First-principles data

MACE-MPA-0 (machine-learned potential) run on HgZnGaSb2 (space group P2/m, #10), at 4 gigapascals finished: V/N = 24.5 Å³/atom
optB88-vdW run on AuCuSn2 (space group P-3m1), +1.5% uniaxial strain along [0001] finished: V/N = 21.8 Å³/atom
rigid-ion Morse (force field) run on ordered Ba0.5Sr0.5ZrO3 (space group Amm2, #38) (remark: doubtful) finished: V/N = 14.6 Å³/atom
PET-MAD-S 1.6+D3(BJ) (machine-learned potential) run on SiO2 (space group Ibam, #72), at 8 gigapascals finished: V/N = 10.4 Å³/atom [measured: SiO2 (P3221) at ambient pressure: volume 12.58 Å³/atom (298 K, diffraction)]
PBEsol run on YSc2InN4 (space group R3m) finished: V/N = 12.3 Å³/atom
PET-MAD-S 1.6 (machine-learned potential) run on Ti4AlN3 MAX phase, -2.4% uniaxial deformation along [11-20] finished: V/N = 11.1 Å³/atom [measured: unstrained Ti4AlN3 (P63/mmc): volume 11.33 Å³/atom (diffraction)]
PBEsol run on ordered Al0.5Ga1.5O3 (space group Pm, #6) finished: V/N = 10.0 Å³/atom
PBEsol run on BAlN2 (space group Cm, #8) finished: V/N = 8.1 Å³/atom
revTPSS run on Li2ClF (space group P4/mmm), +3% uniaxial strain along [100] finished: V/N = 13.2 Å³/atom
revPBE run on Sc2PCl3 (space group P4/mmm) finished: V/N = 23.6 Å³/atom
LDA run on AlBNP (space group P3m1, #156) finished: V/N = 12.7 Å³/atom
EAM (force field) run on hexagonal Mg2Ni, at 10 gigapascals (remark: doubtful: it relaxed to a cell whose proportions differ from the given one's by over 8%) finished: V/N = 17.0 Å³/atom [measured: Mg2Ni (P6222) at ambient pressure: volume 17.17 Å³/atom (diffraction)]
PBE run on Y8Co5C12 (space group C2/m, #12) finished: V/N = 14.1 Å³/atom
r²SCAN run on ordered In0.75Ga0.25Te0.875S0.125 (space group Amm2, #38), -1% uniaxial deformation along [100] finished: V/N = 31.2 Å³/atom
PET-OMAD-S (machine-learned potential) run on SiGe5 (space group I-4m2, #119), at 1.5 gigapascals finished: V/N = 21.8 Å³/atom
LAK run on Na3Sb (space group Pmm2, #25), at 4 gigapascals finished: V/N = 24.4 Å³/atom [measured: Na3Sb (P63/mmc) at ambient pressure: volume 29.48 Å³/atom (diffraction)]
MACE-MPA-0 (machine-learned potential) run on TiIrO4 (space group Cmmm) finished: V/N = 11.1 Å³/atom
PET-OMat-S (machine-learned potential) run on CoCuRh4O8 (space group F-43m, #216), -1.5% uniaxial deformation along [001] finished: V/N = 11.3 Å³/atom
PBEsol run on CrCo2Al (space group Fm-3m), +0.8% biaxial strain in the (001) plane finished: V/N = 11.3 Å³/atom
PET-MAD-S 1.6 (machine-learned potential) run on PdAuSn8 (space group C222, #21), (010) biaxial strain, ε = -1.6% finished: V/N = 24.5 Å³/atom
PBE run on AgHg2InSe4 (space group Cm, #8) finished: V/N = 29.9 Å³/atom
GFN1-xTB (tight binding) run on fcc Rh, at 5 gigapascals finished: V/N = 13.9 Å³/atom [measured: Rh (Fm-3m) at ambient pressure: volume 13.75 Å³/atom (diffraction)]
SevenNet-l3i5 (machine-learned potential) run on ilmenite CdTiO3 (space group R-3, #148) finished: V/N = 12.3 Å³/atom [measured: volume 11.85 Å³/atom (diffraction)]
PET-OMat-S (machine-learned potential) run on Ag6NBr3 (space group Fm-3m, #225) finished: V/N = 23.2 Å³/atom
PET-OMat-S (machine-learned potential) run on ZrNbO4 (space group P-4m2, #115) finished: V/N = 11.3 Å³/atom
PBEsol run on cubic SrZrO3 (space group Pm-3m) finished: V/N = 14.1 Å³/atom [measured: SrZrO3 (Pnma): volume 13.79 Å³/atom (diffraction)]
PBEsol run on MgNiO2 (space group R-3m, #166) finished: V/N = 9.2 Å³/atom
PBE run on ordered TiNiGe0.5Si1.5 (space group Pm, #6) finished: V/N = 14.1 Å³/atom
MACE-MPA-0 (machine-learned potential) run on ordered Si0.5Ge0.5 (space group P-6m2, #187), (0001) biaxial strain, ε = +1.6% finished: V/N = 22.4 Å³/atom
LDA run on HfZrAs3Se (space group P4mm), +3% biaxial strain in the (110) plane finished: V/N = 19.2 Å³/atom
PBE run on AgCu7O4 (space group C2/m) finished: V/N = 14.1 Å³/atom
MACE-MPA-0+D3(BJ) (machine-learned potential) run on ordered ZnSn0.5Ge0.5O3 (space group R3, #146), (10-10) biaxial strain, ε = -0.75% finished: V/N = 10.5 Å³/atom